Computed values

## monoclinic AuAsO4 (C2/c, monoclinic)
r2SCAN+D3(BJ)-ATM results
average volume per atom: 14.9 Å3/atom

## scheelite lanthanum niobate
DFT (PBEsol) results
average volume per atom: 13.8 Å3/atom
experiment: LaNbO4 (C2/c): volume 13.95 Å³/atom (diffraction)

## tetragonal Nb4Ru3Al (P4/mmm, tetragonal)
PET-OMAD-S (machine-learned potential) results
average volume per atom: 15.8 Å3/atom

## WC-type molybdenum mononitride (P-6m2, hexagonal)
DFT-LDA results
average volume per atom: 9.8 Å3/atom
experiment: MoN (P63mc): volume 10.01 Å³/atom (diffraction)

## orthorhombic tricopper silicide (Cmmm, orthorhombic)
BEEF-vdW results
average volume per atom: 12.4 Å3/atom

## trigonal Si2GeSn (P3m1, trigonal), at 0.5 GPa
DFT (r2SCAN) results
average volume per atom: 23.9 Å3/atom

## cubic InB3N4 (P-43m, cubic), +2% biaxial strain in the (111) plane
SCAN results
average volume per atom: 8.3 Å3/atom

## monoclinic silver metaborate (C2/m, monoclinic)
HSE12s results
average volume per atom: 12.6 Å3/atom

## monoclinic MgCd3Te3Se (Pm, monoclinic)
DFT (r2SCAN) results
average volume per atom: 33.2 Å3/atom

## monoclinic Ba3Sr3AsP2Br3 (Cm, monoclinic)
DFT (PBEsol) results
average volume per atom: 33.6 Å3/atom

## cubic W6GeSi (Pm-3, cubic)
DFT (r2SCAN) results
average volume per atom: 15.1 Å3/atom

## CdSnZn2Te4 (I-4), -1.5% uniaxial strain along [001]
r2SCANh results
average volume per atom: 33.8 Å3/atom

## orthorhombic CaLaIn4 (Imm2, orthorhombic), -2% uniaxial strain along [100]
hybrid DFT (HSE06) results
average volume per atom: 27.8 Å3/atom

## tetragonal NiAuIn4 (P4/mmm, tetragonal)
DFT (r2SCAN) results
average volume per atom: 21.6 Å3/atom

## rhombohedral VNbMoP3 (R3, rhombohedral), +1.6% biaxial strain in the (0001) plane
SevenNet-0 (machine-learned potential) results
average volume per atom: 15.0 Å3/atom

## tetragonal Al4CN2O (I-42m, tetragonal), at 12 GPa
DFT (PBEsol) results
average volume per atom: 10.2 Å3/atom

## NiAs-type titanium arsenide, at 6 GPa
DFT (PBEsol) results
average volume per atom: 16.4 Å3/atom

## Sc3SnC (Pm-3m)
DFT (PBEsol) results
average volume per atom: 18.0 Å3/atom

## orthorhombic Si2CN4 (Aea2, orthorhombic), +2.4% uniaxial strain along [100]
HISS results
average volume per atom: 13.2 Å3/atom

## tetragonal Y3AgAuIn (I4/mmm, tetragonal)
SevenNet-0 (machine-learned potential) results
average volume per atom: 24.9 Å3/atom

## orthorhombic Zr2ZnN (Cmcm, orthorhombic)
HISS results
average volume per atom: 15.5 Å3/atom

## TiTe3 (P21/m), at 8 GPa
HSE06+D3(BJ) results
average volume per atom: 22.1 Å3/atom

## cubic ZrVW4 (F-43m, cubic)
LAK results
average volume per atom: 17.8 Å3/atom

## B4 magnesium selenide, +0.75% biaxial strain in the (11-20) plane
DFT (r2SCAN) results
average volume per atom: 26.5 Å3/atom

## monoclinic Zn3AsClI2 (Pm, monoclinic)
DFT (PBEsol) results
average volume per atom: 28.1 Å3/atom

## tetragonal AlB2As3 (I-4m2, tetragonal), at 7.5 GPa
DFT (r2SCAN) results
average volume per atom: 15.6 Å3/atom

## cubic Ag3VTe4 (P-43m, cubic)
HISS results
average volume per atom: 34.5 Å3/atom

## rhombohedral Ga3Al2NSb4 (R3m, rhombohedral)
DFT (PBEsol) results
average volume per atom: 25.4 Å3/atom

## MoAl5 (P-62m)
hybrid DFT (HSE06) results
average volume per atom: 15.3 Å3/atom
experiment: MoAl5 (R-3c): volume 15.47 Å³/atom (diffraction)

## tetragonal Sr2CuO2F2 (I4/mmm, tetragonal)
SevenNet-l3i5 (machine-learned potential) results
average volume per atom: 14.6 Å3/atom

## tetragonal Sr5LaMg2Ag4 (I4/mmm, tetragonal)
SevenNet-l3i5 (machine-learned potential) results
average volume per atom: 32.4 Å3/atom

## hexagonal dinickel germanide (P63/mmc, hexagonal), +0.5% biaxial strain in the (11-20) plane
HISS results
average volume per atom: 11.3 Å3/atom